Calculated properties

Crystal & System & Functional & Mean atomic volume [Å3/atom] & experiment \\
\hline
wurtzite indium nitride & (11$\bar{2}$0) in-plane biaxial strain of -1% & DFT (PBEsol) & 15.3 & unstrained InN (P63mc): volume 15.39 Å³/atom (diffraction) \\